## Li2TiN2 [P-3m1], lattice parameters set to Li2HfN2 values
r2SCAN0 results
calculated band gap: 3.0 eV

## Au2S [Pn-3m], at 4 GPa
DFT (LDA) results
calculated band gap: 1.9 eV

## BaAgAuSiSe4 [C2]
hybrid DFT (HSE06) results
calculated band gap: 1.4 eV

## CuGa3As2Te2 [P-4m2]
BEEF-vdW results
calculated band gap: 0.0 eV

## CuPt-ordered InAlP2 [R3m], under an applied pressure of 1.5 GPa
GW (G0W0@PBEsol) results
calculated band gap: 1.9 eV
expt.: Al0.5In0.5P (alloy, F-43m): smallest direct gap 2.61 eV (film, 6e+17 carriers per cm³, p-type cladding layer in laser structure, photoreflectance)

## Ir2CuAl4 [R-3m]
TM results
calculated band gap: 0.0 eV

## quicklime
mBJ results
calculated band gap: 5.3 eV
expt.: band gap 7.0 eV

## Mg2Mn3O8 [P63mc]
hybrid DFT (HSE06) results
remark: doubtful: the cells may differ in a second way, such as a distortion that only some of them made, so their differences needn't come from the stated change
calculated band gap: 3.2 eV

## vacancy-ordered double perovskite Cs2TeBr6 [Fm-3m]
PBEsol+D3(BJ) results
calculated band gap: 1.5 eV
expt.: optical gap 2.68 eV (powder, UV-visible absorption)

## Cs2AuH [R-3m]
hybrid DFT (HSE06) results
calculated band gap: 2.7 eV

## YScIn2N4 [Pmm2], -3% uniaxial strain parallel to [001]
evGW0@r2SCAN results
calculated band gap: 2.5 eV

## YSc2AlN4 [R-3m], under an applied pressure of 6 GPa
r2SCAN+SOC results
calculated band gap: 0.5 eV